DFT results

| Formula | Symmetry | System | Theory | Volume [Å³ per atom] | expt. |
|---|---|---|---|---|---|
| C12H12Br2Cl2AuN2 | P-1, triclinic | +2.4% uniaxial strain parallel to [100] | r²SCAN+rVV10 | 12.2 | - |
| CrLiKO4 | I-4, tetragonal | +1% equibiaxial strain in (001) | hybrid DFT (HSE06) | 17.8 | unstrained CrLiKO4 (Pna21): volume = 15.01 Å³/atom (diffraction) |